DFT results

We ran harmonic transition-state theory on rev-vdW-DF2 on the splitting of cyclo[CH2CH2CH2CH2CHCH] into cyclo[CH2CH2CH2CHCHCH] and atomic hydrogen on silicon-terminated tetragonal MoSi2(112) (all species adsorbed) (remark: this method missed its lab check on barriers) and found that its lg(k_fwd/s⁻¹) at 200 °C is 6.7, its lg(k_fwd/s⁻¹) at 300 °C is 8.0, its lg(k_fwd/s⁻¹) at 400 °C is 8.8, its log10 of the reverse reaction rate per site in s⁻¹ at unit coverages and 300 °C is 5.8 and its base-10 logarithm of the reactive sticking coefficient at 300 °C is -0.1.
We ran HSE06 ΔSCF on r2SCAN+rVV10 geometries on an O atom (bonded to C and Si; one of 3 alike) of intact adsorbed Si(OEt)4 on bare α-Al2O3(0001) (coverage 0.73 per nm²) (remark: its lab check passed, but had no case like this) and found that its O 1s core-level binding energy (CLBE, from the surface's pre-adsorption vacuum level, aligned to one measured peak) is 538.00 eV and its O 1s BE shift from the substrate signal is 2.76 eV.
We ran ωB97X-D3(BJ) on gaseous MoOCl3⁺ (singlet, cation of: trichlorooxomolybdenum) and found that its Hirshfeld charge on Mo is 0.94 e, its Hirshfeld charge on O is -0.15 e and its partial charge per Cl atom (Hirshfeld) is 0.07 e.
When the reaction PH2* → PH* + H* (decomposition of an adsorbed fragment; the group's H moves to a surface Si atom that is two bonds from its site, and its P atom bonds to a surface Ge atom that is two bonds from its site) at the two atoms of one dimer (Si-PH2 and Si-H) on Si0.5Ge0.5(001)-(2×1) at the Si in-plane lattice parameter (ε = −2.0%), otherwise clean (2.36 nm² simulation cell) is calculated with r2SCAN+rVV10 (remark: one random arrangement of the alloy; the reference surface relaxed to a lower form), the ΔZPE‡ is -0.11 eV.
When Ga4La3Cl (I4/mcm) is calculated with DFT (r2SCAN), the unit cell dimension a is 8.202 Å and the lattice parameter c is 11.410 Å. When Ga4La3Cl (I4/mcm) is measured, a = 8.195, c = 11.363 Å (293 K, diffraction).
When the reaction HfCp(NMe2)3 → C11H22HfN3* + H* (by C-H scission; HfCp(NMe2)3 = (cyclopentadienyl)tris(dimethylamido)hafnium) at a full inhibitor layer of CF3COOH (bound by CF3COOH → C2O2F3* + ½ H2; 6.3 per nm²), less one molecule per cell, on Ru (0001), bare (1.57 nm² periodic slab model) is calculated with r2SCAN+rVV10 (remark: not checked against measurements), the apparent activation energy relative to the separated reactants is 0.47 eV and the transition-state destabilization by the inhibitor (positive if raised), inhibited minus uninhibited surface at their respective best sites is 3.52 eV.
When the reaction Mo(EtCp)* → Mo* + (EtCp)* on Mo(110) is calculated with RPBE//rev-vdW-DF2, the activation energy from the adsorbed reactant is 0.04 eV.
We ran r2SCAN+rVV10 on Hf(OtBu)4 adsorbed on β-Si3N4(0001) with 6.0 NH2 and 6.0 NH per nm² (molecular adsorption, coverage 0.67 nm⁻²) (remark: not checked against measurements) and found that its adsorption energy E_ads (negative = exothermic) is -0.96 eV.
When an O atom (bonded to 2 Ga and 2 Zn; 3.89 Å from the defect) at an O vacancy holding two H (charge +2; as one H on metal and a hydroxyl; the missing O was bonded to 3 Ga; nearest metals Ga at 1.8 Å, Ga at 1.9 Å, Ga at 2.2 Å, Ga at 3.4 Å and Ga at 3.7 Å) in amorphous ternary oxide containing gallium and zinc in a mole ratio of 5 to 1 is calculated with DFT (r2SCAN) (remark: not checked against measurements; a learned potential made the glass; without the cell's charged background, about 0.2 eV higher per unit of positive charge; with the core hole its sign may differ), the initial-state contribution to the O 1s binding energy shift from the average over O atoms in the defect-free film is 0.34 eV and the initial-state O 1s core-level shift (CLS) from the same atom's binding energy in the pristine structure is -0.01 eV.
When Hf on the Ti site in tetragonal lead titanate (using elemental reference phases for the atomic chemical potentials) is calculated with rev-vdW-DF2 with HSE06 band edges (remark: not checked against measurements), the defect formation energy E^f for a mid-gap Fermi level is -0.66 eV and the favoured charge state with the Fermi energy at the middle of the band gap is 0.00 e.
When a Zn atom (with a share of the trapped electrons; neighbours O at 1.96, 2.01 and 2.10 Å; nearest metal In at 2.75 Å; 1.94 Å from the defect) at an O vacancy holding one H (charge -1; as H on metal; the missing O was bonded to 2 In and 2 Zn; nearest metals In at 1.7 Å, Zn at 1.9 Å, Zn at 2.0 Å, Zn at 2.6 Å and Zn at 3.3 Å) in amorphous 1:1:2 indium-gallium-zinc oxide is calculated with LAK ΔSCF on r2SCAN geometries (remark: not checked against measurements; a learned potential made the glass; it may ionize in a larger cell; metals trap two of the electrons, and in HSE06 such forms are almost never as stable as charge +1; includes a lasting rearrangement of the glass; without the cell's charged background, about 0.2 eV higher per unit of positive charge), the Zn 2p BE shift vs. mean Zn BE of the defect-free film is -0.28 eV.
When an isolated pair of neutral Ne and I atoms (lowest electronic state found, head-on collision, by centre-of-mass energy) is calculated with scalar-relativistic CCSD(T) (remark: not checked against measurements), the distance of closest approach at 1000 eV is 0.506 Å and the distance of closest approach at 3000 eV is 0.3358 Å.
When B on Si's site next to interstitial H in alpha-quartz SiO2 (P3221) (charge 0, C1 symmetry, local vibrational mode: the 3rd highest of 7) is calculated with DFT (r2SCAN) (remark: its lab check passed, but had no case like this), the wave number within the harmonic approximation is 1326 1/cm and the harmonic wavenumber ν̃ after ¹¹B → ¹⁰B isotope substitution of the defect boron atom is 1360 1/cm.
When Br atom loss from gas-phase SnBrI2⁻ to give SnI2⁻ is calculated with ωB97M-V//ωB97X-D3(BJ) (remark: not checked against measurements), the 0 K dissociation energy is 3.54 eV.
We ran DFT (r2SCAN) on Mo migration by the vacancy mechanism in CoSi2 (Fm-3m) (on Co's site, paired with a vacancy of Co) (remark: not checked against measurements; a structure wasn't relaxed in its final electronic state; an upper bound; activation energies built on it missed their lab check) and found that its migration barrier in all three dimensions is 2.41 eV and its highest saddle-point energy for solute jumps, relative to the most stable solute–vacancy pair is 1.28 eV.
When gaseous TiCl(NH2)3 (name: triamidochlorotitanium) is calculated with ωB97M-V//ωB97X-D3(BJ), the Ti 3d character of the added electron's orbital in the geometry-optimised anion is 83 %, the H 1s character of the added electron's orbital in the geometry-optimised anion is 6 %, the Cl 3p character of the added electron's orbital in the geometry-optimised anion is 4 %, the excess-electron orbital weight outside the occupied free-atom shells (relaxed anion) is 6 % and the root-mean-square orbital radius r_rms of the excess electron (relaxed anion) is 1.2 Å.